First-principles data

Compound  Space group  Theory  Remark  Result  experimental value
LuCoC2  Amm2  r2SCANh  -  lattice parameter a 3.423 angstrom; lattice constant b 4.426 angstrom; c 5.929 angstrom  a = 3.421, b = 4.488, c = 5.989 Å (295 K, powder X-ray diffraction, on the paper's own axes)
strontium dicarbide-I  -  B3LYP  -  lattice parameter a 4.164 angstrom; c 6.818 angstrom  a = 4.11 Å
orthorhombic PbCsI2Br  Pnma  rVV10  -  lattice parameter a 9.150 angstrom; lattice constant b 11.714 angstrom; c 8.432 angstrom  -
Cs2CuCl4  Pnma  RPBE  -  lattice parameter a 10.486 angstrom; lattice constant b 8.149 angstrom; c 13.098 angstrom  a = 9.77, b = 7.61, c = 12.41 Å (orthorhombic, single crystal, Pnma setting, x-ray diffraction, on the paper's own axes)
ceria (cerium(IV) oxide)  -  B3LYP  -  lattice parameter a 5.462 angstrom  a = 5.413 Å (fluorite, powder, XRD)
monoclinic dipotassium disilicate  Cc  vdW-DF3-opt2  -  lattice parameter a 16.271 angstrom; lattice constant b 11.267 angstrom; c 9.920 angstrom; β 115.84 degrees  -
cotunnite-type strontium dihydride  Pnma  PBE+D3  -  lattice parameter a 6.257 angstrom; lattice constant b 3.810 angstrom; c 7.218 angstrom  a = 6.361, b = 3.857, c = 7.303 Å (293 K, diffraction, on the paper's own axes)
tetragonal IrEuGe3  I4mm  BLYP  -  lattice parameter a 4.570 angstrom; c 10.312 angstrom  a = 4.43, c = 10.041 Å (tetragonal BaNiSn3-type, powder XRD)
gamma'-molybdenum monocarbide  -  BLYP  -  lattice parameter a 3.074 angstrom; c 10.695 angstrom  a = 2.932, c = 10.97 Å (γ', TiP type, probably stabilised by oxygen or other impurities)
cyanospinel zinc potassium cyanide  -  PBE+D3  -  lattice parameter a 12.523 angstrom  a = 12.54 Å (spinel)
alpha-tungsten(VI) chloride  -  LDA  -  lattice parameter a 5.867 angstrom; c 15.985 angstrom  a = 6.088, c = 16.68 Å (α)
high-temperature monoclinic MoBi2O6  -  r2SCANh  -  lattice parameter a 17.274 angstrom; lattice constant b 22.524 angstrom; c 5.606 angstrom; β 90.60 degrees  -
hexagonal terbium diboride  P6/mmm  SCAN  -  lattice parameter a 3.284 angstrom; c 3.888 angstrom  a = 3.28, c = 3.86 Å (hexagonal)
beta-GaS  P63/mmc  AM05  it relaxed far from the starting structure  lattice parameter a 3.579 angstrom; c 21.761 angstrom  a = 3.59, c = 15.49 Å (hexagonal, layered)
cubic ytterbium dititanate  Fd-3m  BEEF-vdW  -  lattice parameter a 10.177 angstrom  a = 10.034 Å (293 K, diffraction)
orthorhombic Pd3Si  Pnma  LAK  -  lattice parameter a 6.044 angstrom; lattice constant b 7.690 angstrom; c 5.310 angstrom  a = 5.735, b = 7.555, c = 5.26 Å (diffraction, on the paper's own axes)